Calculated properties

CsKGa2S4 in I422, No. 97 by PET-OMAD-S (machine-learned potential) => volume 25 Å³/atom
CsNaMg2AsP in Imm2, No. 44 by PBEsol+D3(BJ) => volume 26 Å³/atom
RbHgScF6 in P312, No. 149 by SevenNet-l3i5 (machine-learned potential) => volume 20 Å³/atom
Sc3Cu4Si2 in P-62m, No. 189 by HSE06 => volume 16 Å³/atom
In5PSb4 in R3m by PBEsol => volume 33 Å³/atom
Pb3Sn2Se2Te3 in R3m by PET-OMAD-S (machine-learned potential) => volume 30 Å³/atom
RhCo7 in Fm-3m, No. 225 by r²SCAN => volume 11 Å³/atom
Ti4RhPd in P4/mmm, No. 123 by PET-OMat-S (machine-learned potential) => volume 16 Å³/atom
Hg3ZnSeSTe2 in Amm2 by r²SCAN => volume 30 Å³/atom
Ba3La4Se9 in R3, No. 146 by r²SCAN => volume 36 Å³/atom
D022 vanadium trialuminide in I4/mmm, No. 139 by HISS => volume 14 Å³/atom
InGa2N3 in Imm2, No. 44, +1% biaxial strain in the (100) plane by GFN1-xTB (tight binding) => volume 14 Å³/atom
NaInSe2 in I-42d, No. 122 by PBEsol => volume 30 Å³/atom; vs experiment: NaInSe2 (R-3m): volume = 23.79 Å³/atom (diffraction)
SnGeSi in P-1 by r²SCAN => volume 25 Å³/atom
Hf2PtS6 in P-3m1, No. 164 by HSE06+D3 => volume 21 Å³/atom
HfPtSi in P63mc by HSE06 => volume 17 Å³/atom; vs experiment: HfPtSi (Pnma): volume = 15.91 Å³/atom (diffraction)
Ba2MgO3 in Immm by HSE06 (remark: doubtful: two programs disagree under PBEsol) => volume 17 Å³/atom
BaMn2Pb2 in Fmmm, No. 69 by r²SCAN => volume 29 Å³/atom
B4N2PAs in P3m1, No. 156 by PET-OMat-S (machine-learned potential) => volume 9 Å³/atom
CsLi2Sb in Amm2, No. 38 by HSE06 => volume 33 Å³/atom
Sc3In2AlN6 in P-3m1, No. 164 by r2SCAN+rVV10 => volume 11 Å³/atom
CaCu2Ga3 in P6/mmm, No. 191 by BEEF-vdW => volume 18 Å³/atom
Rb2H2Se in C2/c, No. 15 by PBEsol => volume 25 Å³/atom
Ag3Au2Zn in P4/mmm, No. 123 by BLYP => volume 19 Å³/atom